4H-silicon carbide (P6_3mc, #186) | PBE+D3(BJ) | calculated band gap: 2.22 eV; vs expt.: band gap = 3.29 eV (4H)
monoclinic Zn3CdS4 (Pm, #6), -0.8% biaxial strain in the (100) plane | PBE0 | calculated band gap: 3.45 eV; vs expt.: Cd0.25Zn0.75S (alloy, P63mc): band gap = 3.2 eV (film, optical absorption)